Simulation summary

Calculations on a neutral Se monovacancy (next to 3 Mo) in orthorhombic NbMoS₂Se₂ [Imm2] (periodic cell with 24 atoms) with HSE yield a density of electronic states g(E) within roughly 0.4 eV on either side of the Fermi level of 0.299 states/eV per atom.

With r2SCAN+SOC, we obtain for an In-on-Ga substitution in MAX-phase Ta₂GaC (site fraction 1/8) a density of electronic states g(E) within roughly 0.4 eV on either side of the Fermi level of 0.346 states/eV per atom.

With HISS, we obtain for a Ga-on-Zn substitution in tetragonal Pt₉CuZn₂ [P4/mmm] (site fraction 1/8) a density of electronic states g(E) within roughly 0.4 eV on either side of the Fermi level of 0.577 states/eV per atom.

Calculations on a neutral Cd monovacancy (site 2 of 4) in monoclinic Cd₄SnS₃Te₂ [Cm] (periodic cell with 30 atoms) with OFR2 yield a density of electronic states g(E) within roughly 0.4 eV on either side of the Fermi level of 0.215 states/eV per atom.

With GGA-PBEsol, we obtain for Heusler TiCo2Al [Fm-3m] a density of electronic states g(E) within roughly 0.4 eV on either side of the Fermi level of 0.578 states/eV per atom, a spin polarization near E_F of 38.18 % and a maximum spin magnetic moment on a single atom of 0.573 Bohr magnetons. When TiCo2Al (Fm-3m) is measured, the ordered moment is 0.35 μB (for Co).

With r2SCAN+SOC, we obtain for tetragonal Pd₄Zn₂GaSn [P4/mmm] a density of electronic states g(E) within roughly 0.4 eV on either side of the Fermi level of 0.358 states/eV per atom.

With r²SCAN, we obtain for a W-on-Mo substitution in D019 MoCo₃ (doped with 25% tungsten) a density of electronic states g(E) within roughly 0.4 eV on either side of the Fermi level of 0.684 states/eV per atom, a spin polarization near E_F of 0.73 %, a net spin magnetisation per cell of 7.528 Bohr magnetons and a maximum spin magnetic moment on a single atom of 0.833 Bohr magnetons.

Calculations on a Ge-on-In substitution (site 1 of 2) in tetragonal Zr₅AgIn₄ [P4/mmm] (site fraction 1/16) with SOGGA11 yield a density of electronic states g(E) within roughly 0.4 eV on either side of the Fermi level of 0.676 states/eV per atom.

With r²SCAN, we obtain for a neutral Zr vacancy in FeZrF6 [Fm-3m] (32-atom cell) (remark: doubtful: the run may have ended in a false, metastable or unconverged electronic or spin state) a density of electronic states g(E) within roughly 0.4 eV on either side of the Fermi level of 0.246 states/eV per atom.

Calculations on a W-on-Mo substitution in A15 Mo₃Ge (doped with 8.33% tungsten) with r²SCAN yield a density of electronic states g(E) within roughly 0.4 eV on either side of the Fermi level of 0.471 states/eV per atom.

With HSE03, we obtain for a Nb-on-Ta substitution in tetragonal ZrTa₄ [I4/m] (site fraction 1/20) a density of electronic states g(E) within roughly 0.4 eV on either side of the Fermi level of 1.164 states/eV per atom.

With HSEsol, we obtain for an As-on-Si substitution in orthorhombic RuNi₃Si₈ [Fmmm] (site fraction 1/16) a density of electronic states g(E) within roughly 0.4 eV on either side of the Fermi level of 0.169 states/eV per atom.

Calculations on a Zn-on-Ag substitution in a sheet of Ag₂TcBr₆ (site fraction 1/8) with GGA-PBEsol yield a density of electronic states g(E) within roughly 0.4 eV on either side of the Fermi level of 0.790 states/eV per atom.

With GGA-PBEsol, we obtain for a Sb-on-Si substitution (site 1 of 5) in monoclinic CoNi₄Si₁₀ [C2/m] (site fraction 1/30) a density of electronic states g(E) within roughly 0.4 eV on either side of the Fermi level of 0.259 states/eV per atom.

Calculations on a neutral S monovacancy (site 5 of 5) in trigonal W₃VS₅Se₃ [P3m1] (periodic cell with 36 atoms) with rVV10 yield a density of electronic states g(E) within roughly 0.4 eV on either side of the Fermi level of 0.195 states/eV per atom, a spin polarization near E_F of -22.68 %, a net spin magnetisation per cell of 2.582 Bohr magnetons and a maximum spin magnetic moment on a single atom of 0.786 Bohr magnetons.

Calculations on tetragonal BaZn₃Ga₄ [P4/mmm] with SG4 (remark: doubtful) yield a density of electronic states g(E) within roughly 0.4 eV on either side of the Fermi level of 0.387 states/eV per atom.

Calculations on tetragonal Pd₉Ni₂Te [P4/mmm] with r2SCAN+rVV10 (remark: doubtful: the run may have ended in a false, metastable or unconverged electronic or spin state) yield a density of electronic states g(E) within roughly 0.4 eV on either side of the Fermi level of 1.099 states/eV per atom, a spin polarization near E_F of -43.28 % and a maximum spin magnetic moment on a single atom of 1.051 Bohr magnetons.

With r²SCAN, we obtain for a neutral Hf monovacancy in trigonal HfPtGe [P31m] (periodic cell with 27 atoms) a density of electronic states g(E) within roughly 0.4 eV on either side of the Fermi level of 0.383 states/eV per atom.

With GGA-PBEsol, we obtain for triclinic Pd₅Se₂ [P1̄] a density of electronic states g(E) within roughly 0.4 eV on either side of the Fermi level of 0.646 states/eV per atom.

Calculations on In on a lattice site in cubic Ag (metallic silver) [Fm3̄m] (site fraction 1/27) with vdW-DF3-opt1 (remark: doubtful) yield a density of electronic states g(E) within roughly 0.4 eV on either side of the Fermi level of 0.316 states/eV per atom.

Calculations on triclinic Hf₅Ta₂C₇ [P1̄] with r²SCAN yield a density of electronic states g(E) within roughly 0.4 eV on either side of the Fermi level of 0.190 states/eV per atom.

Calculations on orthorhombic CrAg₃S₄ [Fmm2] with OFR2 yield a density of electronic states g(E) within roughly 0.4 eV on either side of the Fermi level of 0.379 states/eV per atom, a spin polarization near E_F of 64.26 % and a maximum spin magnetic moment on a single atom of 1.315 Bohr magnetons.

With r2SCAN+SOC, we obtain for Ag substituting for W in hP12-WB2 [P63/mmc] (1 in 16) a density of electronic states g(E) within roughly 0.4 eV on either side of the Fermi level of 0.247 states/eV per atom.

With rev-vdW-DF2, we obtain for tetragonal TiW₄Si₁₀ [I4/mmm] a density of electronic states g(E) within roughly 0.4 eV on either side of the Fermi level of 0.212 states/eV per atom.